Relaxed structures from a DFT study of Cr on Zr's site in PbZrO3 (Pbam)

They can include metastable forms and reference structures, such as a clean host or a free molecule. Learned potentials proposed many of the starting structures, and made any amorphous part.

A periodic cell (CrO48Pb16Zr15, charge -4, atomic moments summing to 3.4 μB), relaxed in r2SCAN with forces of up to 0.11 eV/Å left:
80
Lattice="-5.9157 0 8.2202 5.9157 0 8.2202 0 11.8259 0" pbc="T T T"
O -0.321 9.149 1.848
O 0.229 2.662 1.851
Cr 0.617 4.634 1.979
O 0.473 6.589 2.019
Zr -1.436 7.356 2.048
O 0.006 11.823 2.413
Pb 1.259 1.776 3.804
Pb -1.597 4.412 3.794
Pb 1.747 7.289 3.858
Pb -1.135 10.383 4.04
O -1.261 1.808 4.105
O 1.49 4.185 4.087
O -1.563 7.636 4.093
O 1.285 9.969 4.104
O 2.958 5.887 5.833
O -3.049 5.978 5.904
O -0.063 11.731 5.919
O -2.963 0.023 5.984
O 3.064 11.704 6.002
Zr -1.519 1.507 6.134
O 0.007 5.909 6.069
Zr 1.55 10.362 6.119
Zr 4.354 1.492 6.152
O 2.931 2.887 6.199
Zr 1.424 4.448 6.173
Zr -1.418 7.339 6.17
O -3.026 8.816 6.231
Zr -4.332 10.348 6.161
O 0.111 2.845 6.455
O 2.836 8.76 6.487
O -0.09 8.909 6.458
O -2.935 2.956 6.557
Pb 1.2 1.594 8.14
Pb -1.161 10.296 8.061
Pb 4.671 10.275 8.15
O -1.17 1.083 8.209
O 4.641 1.125 8.213
Pb -4.629 1.659 8.211
O 1.793 4.697 8.237
O 4.159 6.976 8.225
Pb -4.255 7.249 8.246
O -1.777 7.169 8.213
Pb 1.73 7.418 8.166
O -4.686 10.604 8.203
O 1.227 10.698 8.208
Pb 4.316 4.469 8.348
O -4.283 4.763 8.257
Pb -2.028 4.41 8.515
O 0.183 2.796 9.979
O 2.801 8.73 9.969
O -0.161 9.049 9.977
Zr 4.374 1.411 10.244
O -2.748 2.928 10.152
O 3.145 3.089 10.199
O -3.195 8.684 10.169
Zr -4.4 10.335 10.246
Zr -1.481 1.359 10.257
Zr 1.381 4.444 10.29
O 0.032 5.96 10.298
Zr -1.391 7.413 10.253
Zr 1.54 10.32 10.253
O -2.931 11.754 10.404
O 3.002 11.757 10.477
O -2.801 5.91 10.569
O 0.09 -0.001 10.673
O 2.859 5.963 10.676
Pb -2.052 4.349 12.095
O -1.254 1.746 12.32
O 1.309 4.121 12.336
O -1.484 7.731 12.323
O 1.319 9.952 12.311
Pb 1.149 1.46 12.353
Pb 1.789 7.33 12.418
Pb -1.116 10.318 12.42
O 0.037 11.816 13.995
Zr 1.441 4.427 14.348
Zr -1.457 7.321 14.336
O 0.039 5.954 14.358
O -0.197 9.009 14.579
O 0.129 2.814 14.692

A periodic cell (CrO48Pb16Zr15, charge -4, atomic moments summing to 3.4 μB), relaxed in r2SCAN with forces of up to 0.17 eV/Å left:
80
Lattice="-5.9157 0 8.2202 5.9157 0 8.2202 0 11.8259 0" pbc="T T T"
O -0.203 9.091 1.845
Zr -1.448 7.436 2.044
Cr 0.943 4.344 2.056
O 0.279 2.499 2.176
O 0.155 6.189 2.15
O -0.109 11.777 2.518
Pb 1.314 1.376 3.925
O 1.528 4.399 4.015
Pb -1.829 4.462 4.027
Pb 1.546 7.022 3.961
O -1.724 1.819 4.132
O -1.523 7.747 4.082
O 1.296 10.039 4.117
Pb -1.159 10.379 4.117
O -2.883 5.893 5.691
O -0.035 0.031 5.757
O 2.978 5.948 5.843
O 0.059 6.016 5.945
Zr -1.551 1.492 6.142
Zr 4.385 1.508 6.14
Zr 1.384 4.434 6.131
Zr 1.532 10.373 6.14
O -2.953 11.801 6.107
O 2.978 11.815 6.058
O 0.121 2.846 6.238
Zr -1.425 7.421 6.154
O -3.187 8.691 6.207
Zr -4.38 10.364 6.213
O 3.054 3.075 6.297
Zr -4.473 4.458 6.293
O -0.167 9.043 6.41
O 2.819 8.811 6.482
O -2.889 3.049 6.551
O -1.131 1.155 8.206
O 4.707 1.378 8.215
Pb 1.212 1.53 8.171
Pb 4.175 4.43 8.151
O 1.617 4.705 8.195
O 4.21 7.076 8.205
O -1.625 7.245 8.204
Pb 1.741 7.488 8.207
Pb 4.706 10.3 8.199
O -4.716 10.667 8.237
O 1.168 10.817 8.18
Pb -4.69 1.772 8.309
O -5.211 4.089 8.291
Pb -1.958 4.56 8.298
Pb -1.185 10.286 8.259
Pb -4.125 6.9 8.411
O 0.024 8.929 9.829
O 2.838 8.836 9.918
O 3.195 3.171 10.031
O -2.723 3.101 10.057
Zr -1.538 1.428 10.245
O 0.276 2.715 10.213
Zr 1.406 4.462 10.246
O -2.875 8.984 10.191
O 2.889 0.049 10.3
Zr 4.343 1.479 10.305
Zr -1.344 7.474 10.315
Zr -4.377 10.301 10.259
Zr 1.51 10.387 10.289
O -3.157 0.164 10.409
O 0.041 5.926 10.48
O -2.888 6.099 10.52
O -0.163 11.662 10.542
O 2.984 5.915 10.566
Pb -2.026 4.371 11.983
O -1.45 1.707 12.285
O 1.71 4.097 12.348
O -1.328 7.785 12.345
O 1.28 10.023 12.319
Pb 1.192 1.671 12.384
Pb 1.704 7.382 12.526
Pb -1.178 10.401 12.457
O -0.041 11.806 14.066
O 0.181 2.789 14.27
O 0.182 6.082 14.311
Zr -1.443 7.381 14.354
O -0.242 9.084 14.616

A periodic cell (CrO48Pb16Zr15, charge -4, atomic moments summing to 3.4 μB), relaxed in r2SCAN with forces of up to 0.17 eV/Å left:
80
Lattice="-5.9157 0 8.2202 5.9157 0 8.2202 0 11.8259 0" pbc="T T T"
O -0.257 9.11 1.872
Zr -1.415 7.42 2.043
Cr 1.003 4.341 2.088
O 0.275 2.509 2.167
O 0.23 6.236 2.167
O -0.018 11.761 2.518
Pb 1.714 7.252 3.824
Pb 1.209 1.519 4.04
O 1.572 4.225 4.061
Pb -1.805 4.463 4.054
O -1.539 7.741 4.087
O 1.315 9.97 4.129
Pb -1.138 10.381 4.085
O -1.529 1.763 4.161
O -2.863 5.878 5.675
O -0.01 11.799 5.817
O 3.012 5.867 5.906
O 0.033 5.945 5.987
Zr 1.416 4.461 6.137
Zr 1.556 10.359 6.136
O -2.923 11.777 6.117
O 3.011 11.779 6.071
Zr -1.533 1.466 6.184
Zr 4.41 1.48 6.152
Zr -1.392 7.399 6.15
O -3.149 8.671 6.233
Zr -4.351 10.329 6.212
O 0.202 2.777 6.282
Zr -4.448 4.434 6.281
O 3.08 3.024 6.364
O -0.128 8.999 6.427
O -2.846 3.027 6.539
O 2.834 8.768 6.488
O -1.087 1.099 8.226
O 4.733 1.289 8.231
Pb 1.236 1.582 8.168
Pb 4.193 4.398 8.164
O 1.653 4.676 8.228
O 4.198 7.05 8.221
O -1.604 7.255 8.219
Pb 1.779 7.454 8.181
Pb -1.155 10.276 8.194
Pb 4.728 10.287 8.172
O -4.714 10.615 8.236
O 1.189 10.729 8.211
Pb -4.663 1.783 8.331
O -5.147 4.099 8.309
Pb -1.932 4.567 8.323
Pb -4.149 6.954 8.344
O -2.726 3.041 10.047
O 2.771 8.734 9.974
O -0.121 9.04 9.99
O 3.171 3.083 10.065
O 0.271 2.744 10.223
Zr -1.512 1.411 10.255
Zr 4.383 1.447 10.306
Zr 1.428 4.446 10.278
Zr -1.33 7.428 10.298
O -3.09 8.74 10.261
Zr -4.371 10.315 10.262
Zr 1.54 10.371 10.291
O -2.988 0.001 10.383
O 3.009 11.761 10.38
O -2.843 5.979 10.514
O 0.122 5.984 10.494
O 3.068 5.849 10.588
O -0.008 11.77 10.643
Pb -2.017 4.338 12.005
O -1.429 1.706 12.304
O 1.332 9.982 12.335
Pb 1.169 1.622 12.376
O 1.723 4.091 12.361
O -1.438 7.712 12.353
Pb -1.111 10.381 12.41
Pb 1.784 7.38 12.473
O -0.009 11.773 14.039
O 0.202 2.756 14.31
O 0.186 6.04 14.333
Zr -1.417 7.349 14.356
O -0.222 9.045 14.587

A periodic cell (CrO48Pb16Zr15, charge -3, atomic moments summing to 4 μB), relaxed in r2SCAN with forces of up to 0.11 eV/Å left:
80
Lattice="-5.9157 0 8.2202 5.9157 0 8.2202 0 11.8259 0" pbc="T T T"
O -0.304 9.144 1.806
O 0.277 2.577 1.881
Cr 0.617 4.529 1.972
O 0.299 6.468 2.09
O -0.012 11.8 2.467
Pb 1.235 1.698 3.839
Pb 1.72 7.264 3.833
Pb -1.669 4.387 3.955
O -1.315 1.841 4.111
O 1.555 4.148 4.104
O -1.608 7.713 4.101
O 1.282 9.952 4.106
Pb -1.164 10.414 4.08
O -2.992 5.929 5.856
O 2.964 5.891 5.893
O -0.071 11.732 5.876
O -2.96 0.006 5.994
O -0.012 5.898 6.021
O 3.018 11.751 6.021
Zr 4.365 1.474 6.143
Zr 1.405 4.449 6.147
Zr 1.537 10.361 6.112
Zr -1.519 1.487 6.152
Zr -1.432 7.351 6.173
Zr -4.349 10.341 6.17
O -3.092 8.761 6.255
O 0.149 2.818 6.424
O 3.036 2.98 6.366
O -2.884 2.986 6.508
O 2.835 8.775 6.471
O -0.103 8.916 6.462
Pb 4.197 4.463 8.133
Pb 1.728 7.427 8.107
Pb -1.176 10.287 8.092
Pb 4.671 10.304 8.127
O -1.159 1.093 8.218
O 4.699 1.126 8.209
Pb -4.641 1.616 8.195
Pb 1.22 1.585 8.161
O -4.254 4.749 8.241
O 1.792 4.724 8.229
O 4.164 7.009 8.217
O -1.762 7.168 8.216
O -4.703 10.65 8.209
O 1.192 10.707 8.207
Pb -4.257 7.225 8.353
Pb -2 4.402 8.47
O 0.214 2.81 10.019
O 2.734 8.724 9.966
O -0.217 9.089 10.004
O -2.712 2.968 10.136
O 3.175 3.084 10.113
Zr 4.376 1.429 10.238
O -3.228 8.666 10.167
Zr -1.486 1.374 10.262
Zr 1.431 4.445 10.28
O 0.093 5.984 10.349
Zr -1.369 7.399 10.258
Zr 4.433 7.457 10.259
Zr -4.413 10.342 10.26
Zr 1.521 10.35 10.252
O -2.951 11.777 10.406
O -2.831 5.936 10.537
O 2.994 11.765 10.452
O 3.031 5.878 10.643
O 0.077 0.015 10.688
Pb -2.049 4.346 12.047
O -1.291 1.769 12.327
O 1.542 4.093 12.326
O -1.493 7.733 12.319
O 1.314 9.951 12.314
Pb 1.16 1.467 12.354
Pb 1.81 7.366 12.43
Pb -1.118 10.302 12.391
O 0.027 11.821 14.006
O 0.044 5.954 14.323
Zr -1.45 7.341 14.332
Zr 1.432 4.436 14.366
O -0.201 9.022 14.579
O 0.13 2.837 14.663

A periodic cell (CrO96Pb32Zr31, charge +2), relaxed in r2SCAN:
160
Lattice="0 11.8259 -8.2202 0 -11.8259 -8.2202 -11.8314 0 -8.2202" pbc="T T T"
Zr -10.297 -1.438 -22.592
O -8.823 -0.039 -22.379
O -11.729 0.19 -22.283
O -10.533 -1.809 -20.547
Pb -10.686 1.461 -20.513
O -5.907 0.024 -18.862
O -11.77 0.083 -18.888
O -8.837 -0.017 -18.679
O -11.806 5.953 -18.661
O -11.818 -5.883 -18.627
Zr -10.286 -1.454 -18.481
Zr -7.446 1.491 -18.501
Zr -10.404 -7.364 -18.438
O -8.726 3.103 -18.377
Zr -10.391 4.489 -18.432
O -9.109 -3.113 -18.265
O -6.141 -2.79 -18.268
O -11.648 2.868 -18.313
O -5.749 2.854 -18.192
Pb -7.138 -1.495 -16.463
Pb -10.591 -10.19 -16.399
O -7.717 -4.754 -16.43
Pb -10.112 -4.424 -16.392
O -10.656 -1.115 -16.441
O -4.774 -1.142 -16.428
O -7.122 1.154 -16.439
Pb -10.628 1.549 -16.445
Pb -4.725 1.536 -16.438
Pb -7.644 4.396 -16.424
O -10.097 4.746 -16.441
O -7.719 7.052 -16.444
Pb -10.093 7.473 -16.407
Pb -7.778 -7.408 -16.269
O -10.117 -7.075 -16.336
O -11.399 -8.582 -14.694
O -3.14 -3.061 -14.655
O -9.089 -3.13 -14.607
O -6.085 -2.887 -14.632
O -0.212 -2.776 -14.61
O -11.619 2.797 -14.588
O -5.712 2.819 -14.62
O -8.677 3.125 -14.612
O -2.709 3.122 -14.583
O -9.067 8.751 -14.625
O -8.636 -8.728 -14.48
Zr -7.448 -10.379 -14.372
Zr -4.513 -7.361 -14.377
Zr -7.354 -4.401 -14.384
Zr -10.312 -1.465 -14.371
Zr -4.42 -1.486 -14.366
Zr -1.615 1.398 -14.353
Zr -7.47 1.472 -14.373
Zr -4.478 4.457 -14.373
Zr -7.343 7.389 -14.374
Cr -10.509 -7.18 -14.27
O -11.704 -6.015 -14.301
Zr -10.421 4.456 -14.341
O -5.929 5.899 -14.255
O -9.059 -6.077 -14.235
O -6.068 -6.02 -14.22
O -8.905 0.018 -14.222
O -2.995 0.009 -14.249
O -3.001 -5.875 -14.004
O -5.959 -0.018 -13.988
O -8.888 5.918 -14.015
O -2.928 5.916 -14.013
O -10.358 -7.54 -12.592
Pb -7.716 -7.475 -12.485
Pb -4.735 -10.337 -12.357
O -7.629 -4.182 -12.351
O -1.3 1.887 -12.353
O -7.156 -9.93 -12.318
O -4.318 -7.731 -12.32
Pb -1.812 -7.385 -12.342
Pb -4.124 -4.437 -12.274
O -1.649 -4.039 -12.321
O -10.529 -1.848 -12.315
O -4.582 -1.834 -12.321
Pb -7.097 -1.408 -12.251
Pb -10.677 1.516 -12.322
Pb -4.806 1.505 -12.305
O -7.259 1.849 -12.317
O -10.216 4.088 -12.297
O -4.279 4.103 -12.319
Pb -1.823 4.418 -12.292
Pb -7.721 4.464 -12.332
Pb -10.035 7.391 -12.294
O -7.562 7.737 -12.325
O -4.558 9.987 -12.317
Pb -7.091 10.355 -12.293
Pb -10.07 -4.331 -12.181
Pb -1.151 -1.571 -12.238
Pb -4.166 7.354 -12.226
O -2.959 -5.89 -10.656
O -5.927 -0.005 -10.664
O -8.897 -5.935 -10.642
O -8.873 5.901 -10.623
O -2.962 5.927 -10.631
O -5.875 5.973 -10.465
O -5.882 -5.883 -10.371
O -8.844 -0.011 -10.432
O -2.921 -0.021 -10.414
Zr -4.486 -7.386 -10.264
Zr -7.352 -4.485 -10.284
Zr -4.38 -1.456 -10.268
Zr -1.533 1.487 -10.287
Zr -4.515 4.452 -10.256
Zr -7.351 7.379 -10.255
Zr -1.422 7.38 -10.269
Zr -4.383 10.386 -10.269
Zr -1.527 -10.334 -10.248
Zr -1.429 -4.458 -10.25
Zr -10.3 -1.419 -10.249
Zr -7.459 1.509 -10.245
O -9.138 -3.141 -10.107
O -6.147 -2.823 -10.061
O -0.269 -2.731 -10.102
O -5.717 2.805 -10.058
O -2.76 3.119 -10.06
O -2.759 -8.705 -10.033
O -3.186 -3.113 -10.029
O -11.621 2.815 -10.038
O -8.731 3.073 -9.978
O -3.177 8.72 -10.035
O -0.216 9.033 -10.011
Pb -4.219 -4.415 -8.261
O -1.138 -10.518 -8.161
Pb -1.72 -7.456 -8.181
O -4.113 -7.04 -8.207
O -1.761 -4.789 -8.213
Pb -7.129 -1.54 -8.217
Pb -1.221 -1.49 -8.196
O -10.628 -1.135 -8.211
O -4.76 -1.132 -8.218
O -7.09 1.139 -8.201
O -1.17 1.185 -8.231
Pb -4.69 1.535 -8.196
Pb -1.751 4.39 -8.205
O -4.143 4.759 -8.212
O -1.771 7.068 -8.211
Pb -4.165 7.462 -8.216
Pb -1.212 10.281 -8.224
O -3.104 -3.061 -6.436
O -0.159 -2.866 -6.443
O -6.09 -2.832 -6.415
O -5.679 2.783 -6.376
O -2.75 3.123 -6.375
Zr -1.546 -4.342 -6.16
Zr -1.437 7.394 -6.157
Zr -4.403 -1.45 -6.142
Zr -1.534 1.471 -6.148
O -2.975 0.021 -6.046
O -0.028 5.911 -6
O -5.899 -0.005 -5.752
O -0.032 -0.033 -5.787
O -1.588 -4.083 -4.108
O -1.335 1.832 -4.092
Pb -1.165 -1.435 -4.041
O -0.002 0.008 -2.406
O -2.926 -0.004 -2.131

A periodic cell (CrO96Pb32Zr31, atomic moments summing to 1.8 μB), relaxed in r2SCAN:
160
Lattice="0 11.8259 -8.2202 0 -11.8259 -8.2202 -11.8314 0 -8.2202" pbc="T T T"
O -8.861 0.007 -22.435
O -11.802 0.092 -22.246
O -10.529 -1.824 -20.554
Pb -10.686 1.621 -20.609
O -10.316 4.211 -20.617
O -5.922 0.021 -18.879
O -8.853 -0.004 -18.629
Zr -10.424 -7.351 -18.467
Zr -10.3 -1.438 -18.495
Zr -7.461 1.489 -18.5
Zr -10.429 4.47 -18.527
O -9.091 -3.086 -18.259
O -11.653 2.836 -18.265
O -8.714 3.109 -18.308
O -6.128 -2.792 -18.246
O -5.729 2.831 -18.24
Pb -7.698 4.406 -16.457
Pb -10.095 7.46 -16.451
Pb -10.602 -10.124 -16.378
O -10.166 -7.121 -16.367
O -7.713 -4.759 -16.44
Pb -10.115 -4.416 -16.413
Pb -7.147 -1.506 -16.45
O -10.658 -1.118 -16.433
O -4.761 -1.123 -16.434
O -7.104 1.163 -16.439
Pb -10.63 1.556 -16.447
Pb -4.713 1.552 -16.448
O -10.077 4.766 -16.447
O -7.705 7.055 -16.44
Pb -7.785 -7.39 -16.321
O -11.513 -8.807 -14.568
O -9.087 -3.111 -14.631
O -3.163 -3.068 -14.634
O -6.116 -2.833 -14.627
O -0.211 -2.776 -14.629
O -11.645 2.822 -14.612
O -5.715 2.824 -14.619
O -8.691 3.111 -14.616
O -2.727 3.136 -14.597
O -9.066 8.758 -14.629
O -8.766 -8.696 -14.513
Zr -7.473 -10.334 -14.377
Zr -4.514 -7.356 -14.38
Cr -10.438 -7.313 -14.374
Zr -7.357 -4.418 -14.389
Zr -10.298 -1.459 -14.371
Zr -4.398 -1.449 -14.378
Zr -7.46 1.483 -14.378
Zr -1.565 1.461 -14.37
Zr -10.426 4.467 -14.378
Zr -4.491 4.456 -14.379
Zr -7.344 7.388 -14.382
Zr -10.297 10.391 -14.39
O -11.736 -6.006 -14.279
O -5.975 -5.926 -14.247
O -8.874 0.003 -14.224
O -2.968 0.036 -14.24
O -5.902 5.935 -14.236
O -8.987 -6.006 -14.123
O -2.985 -5.882 -14.004
O -5.939 0.003 -13.989
O -8.881 5.924 -14.012
O -2.929 5.915 -14.02
Pb -7.834 -7.417 -12.44
Pb -10.077 -4.515 -12.359
Pb -4.769 -10.34 -12.34
O -7.233 -9.974 -12.329
O -4.297 -7.729 -12.329
Pb -1.82 -7.37 -12.322
Pb -4.131 -4.427 -12.322
O -7.614 -4.131 -12.35
O -1.649 -4.044 -12.329
O -10.528 -1.854 -12.326
O -4.592 -1.819 -12.328
Pb -7.084 -1.433 -12.297
Pb -1.136 -1.447 -12.307
Pb -10.692 1.511 -12.31
Pb -4.783 1.508 -12.3
O -7.252 1.863 -12.323
O -1.32 1.878 -12.332
O -10.219 4.104 -12.317
O -4.287 4.1 -12.328
Pb -1.767 4.441 -12.326
Pb -7.746 4.46 -12.31
Pb -10.039 7.418 -12.317
Pb -4.1 7.385 -12.337
O -7.567 7.751 -12.328
O -4.598 10.007 -12.329
Pb -7.083 10.385 -12.34
O -2.973 -5.886 -10.663
O -8.913 -5.882 -10.63
O -5.938 0.01 -10.646
O -0.005 0.022 -10.649
O -8.896 5.925 -10.611
O -2.97 5.934 -10.642
O -8.876 0.016 -10.459
O -5.911 -5.883 -10.392
O -0.02 -5.895 -10.426
O -2.967 0.015 -10.427
O -5.919 5.943 -10.439
O -0.018 5.936 -10.394
Zr -1.541 -10.339 -10.27
Zr -4.506 -7.36 -10.273
Zr -7.358 -4.445 -10.287
Zr -1.435 -4.426 -10.279
Zr -4.387 -1.452 -10.275
Zr -10.296 -1.445 -10.273
Zr -7.473 1.503 -10.262
Zr -1.536 1.475 -10.271
Zr -4.507 4.47 -10.277
Zr -7.351 7.398 -10.271
Zr -1.435 7.394 -10.269
Zr -4.391 10.38 -10.274
O -6.133 -2.801 -10.057
O -11.634 2.819 -10.061
O -5.717 2.816 -10.054
O -2.763 -8.702 -10.048
O -9.068 -3.068 -10.011
O -3.166 -3.087 -10.021
O -0.216 -2.787 -10.038
O -8.713 3.11 -10.019
O -2.772 3.11 -10.029
O -3.163 8.745 -10.046
O -0.204 9.025 -10.011
O -1.158 -10.56 -8.191
Pb -1.712 -7.439 -8.21
O -4.127 -7.048 -8.216
O -1.771 -4.774 -8.218
Pb -4.17 -4.386 -8.207
Pb -7.133 -1.525 -8.218
Pb -1.208 -1.524 -8.203
O -10.649 -1.119 -8.22
O -4.742 -1.14 -8.218
O -7.129 1.178 -8.21
O -1.182 1.163 -8.216
Pb -4.724 1.555 -8.211
Pb -1.76 4.395 -8.22
O -4.148 4.788 -8.217
O -1.799 7.075 -8.213
Pb -4.183 7.459 -8.219
Pb -1.194 10.32 -8.23
O -3.11 -3.095 -6.386
O -0.164 -2.859 -6.431
O -6.103 -2.813 -6.408
O -5.753 2.843 -6.403
O -2.788 3.102 -6.407
Zr -1.391 -4.477 -6.166
Zr -4.374 -1.467 -6.161
Zr -1.547 1.478 -6.157
Zr -1.434 7.407 -6.161
O -2.973 0.015 -6.019
O -0.014 5.938 -6.013
O -5.926 0.019 -5.793
O -0.022 -0.015 -5.783
O -1.586 -4.103 -4.118
Pb -1.154 -1.461 -4.1
O -1.34 1.849 -4.105
O -0.027 -0.001 -2.439
O -2.968 0.023 -2.167

A periodic cell (CrO96Pb32Zr31, charge -2, atomic moments summing to 3.4 μB), relaxed in r2SCAN:
160
Lattice="0 11.8259 -8.2202 0 -11.8259 -8.2202 -11.8314 0 -8.2202" pbc="T T T"
O -8.875 -0.004 -22.452
Pb -10.68 1.625 -20.703
O -10.532 -1.837 -20.558
O -10.255 4.137 -20.568
O -5.903 -0.007 -18.864
O -11.821 -5.901 -18.621
O -8.84 -0.026 -18.617
Zr -10.406 -7.378 -18.481
Zr -7.372 -4.441 -18.457
Zr -10.286 -1.473 -18.485
Zr -7.455 1.465 -18.499
Zr -10.4 4.465 -18.528
O -9.047 -3.078 -18.393
O -11.642 -8.999 -18.252
O -6.112 -2.805 -18.26
O -11.656 2.84 -18.232
O -5.717 2.821 -18.239
O -8.722 3.054 -18.239
Pb -7.128 -1.53 -16.452
Pb -10.605 1.564 -16.46
Pb -7.686 4.407 -16.474
Pb -10.063 7.451 -16.465
Pb -10.605 -10.184 -16.365
Pb -7.745 -7.45 -16.351
O -10.109 -7.114 -16.411
O -7.689 -4.713 -16.43
O -10.646 -1.126 -16.435
O -4.746 -1.141 -16.436
O -7.08 1.132 -16.435
O -1.173 1.167 -16.437
Pb -4.698 1.54 -16.431
O -10.06 4.766 -16.434
O -7.68 7.048 -16.428
Pb -10.226 -4.64 -16.208
O -8.527 -8.757 -14.569
O -3.16 -3.094 -14.625
O -6.127 -2.796 -14.63
O -11.634 2.834 -14.634
O -5.711 2.825 -14.621
O -8.683 3.088 -14.632
O -2.773 3.094 -14.645
O -9.063 8.732 -14.622
O -11.61 -9.061 -14.548
O -9.136 -3.144 -14.515
Cr -10.406 -7.415 -14.368
Zr -4.479 -7.384 -14.387
Zr -7.335 -4.448 -14.377
Zr -10.31 -1.46 -14.384
Zr -4.378 -1.455 -14.378
Zr -7.453 1.471 -14.382
Zr -1.529 1.485 -14.39
Zr -10.403 4.46 -14.376
Zr -4.479 4.457 -14.378
Zr -7.331 7.378 -14.383
Zr -10.299 10.364 -14.387
O -5.92 -5.931 -14.258
O -11.654 -5.516 -14.289
O -8.86 -0.012 -14.225
O -2.971 0.016 -14.237
O -5.882 5.931 -14.234
O -8.892 -5.911 -14.094
O -2.963 -5.905 -14.001
O -5.913 0.007 -13.994
O -0.026 -0.023 -14.02
O -11.803 0.053 -13.974
O -8.852 5.9 -14.002
O -2.892 5.886 -14.015
Pb -10.186 -4.569 -12.554
Pb -7.823 -7.456 -12.531
Pb -4.75 -10.343 -12.318
O -7.213 -10.009 -12.32
O -4.272 -7.743 -12.323
Pb -1.797 -7.368 -12.332
Pb -4.121 -4.443 -12.318
O -7.451 -4.101 -12.334
O -1.623 -4.077 -12.334
O -10.547 -1.834 -12.324
O -4.596 -1.845 -12.332
Pb -7.077 -1.485 -12.335
Pb -1.133 -1.431 -12.3
Pb -10.66 1.472 -12.306
Pb -4.76 1.471 -12.327
O -7.244 1.846 -12.33
O -1.342 1.848 -12.327
O -10.194 4.074 -12.322
O -4.26 4.085 -12.331
Pb -7.72 4.468 -12.319
Pb -1.773 4.464 -12.314
Pb -10.006 7.434 -12.276
Pb -4.136 7.4 -12.276
O -7.518 7.732 -12.333
O -4.57 9.965 -12.32
Pb -7.068 10.319 -12.281
O -2.948 -5.907 -10.658
O -5.918 -0.003 -10.676
O -2.949 5.913 -10.656
O -8.869 -5.918 -10.572
O -0.017 -0.005 -10.636
O -8.855 5.892 -10.644
O -8.865 -0.002 -10.458
O -5.864 -5.869 -10.363
O -2.975 0.022 -10.425
O -5.886 5.948 -10.447
O -0.034 5.901 -10.419
Zr -1.525 -10.346 -10.268
Zr -4.491 -7.369 -10.27
Zr -7.37 -4.47 -10.318
Zr -1.417 -4.435 -10.279
Zr -10.291 -1.469 -10.284
Zr -4.389 -1.46 -10.279
Zr -7.452 1.468 -10.277
Zr -1.514 1.468 -10.282
Zr -4.498 4.459 -10.277
Zr -1.42 7.395 -10.265
Zr -4.372 10.372 -10.272
O -3.16 -3.094 -10.052
O -5.707 2.81 -10.056
O -2.751 -8.71 -10.007
O -9 -3.025 -9.955
O -6.099 -2.819 -10.016
O -0.203 -2.802 -10.049
O -8.69 3.078 -10.02
O -2.757 3.107 -10.034
O -3.17 8.714 -10.033
O -0.177 9.004 -9.992
Pb -4.205 -4.38 -8.256
Pb -7.151 -1.585 -8.262
Pb -1.22 -1.49 -8.254
Pb -1.727 -7.42 -8.192
O -4.117 -7.034 -8.214
O -1.781 -4.748 -8.232
O -10.651 -1.118 -8.22
O -4.728 -1.117 -8.224
O -7.058 1.123 -8.23
O -1.178 1.151 -8.212
Pb -4.669 1.533 -8.249
Pb -1.719 4.388 -8.242
O -4.13 4.774 -8.223
O -1.796 7.051 -8.216
Pb -4.176 7.438 -8.208
Pb -1.183 10.326 -8.204
O -3.195 -3.085 -6.436
O -6.111 -2.81 -6.418
O -0.282 -2.675 -6.387
O -5.645 2.772 -6.388
O -2.735 3.121 -6.403
O -0.185 8.998 -6.437
Zr -1.469 -4.387 -6.161
Zr -4.384 -1.454 -6.169
Zr -7.401 1.402 -6.171
Zr -1.519 1.485 -6.157
Zr -1.419 7.385 -6.159
O -2.935 0.002 -6.019
O -0.009 5.911 -6.018
O -5.879 -0.015 -5.737
O -1.637 -4.044 -4.092
Pb -1.153 -1.437 -4.141
O -1.334 1.86 -4.101
O -0.007 0.009 -2.433
O -2.961 0.017 -2.185
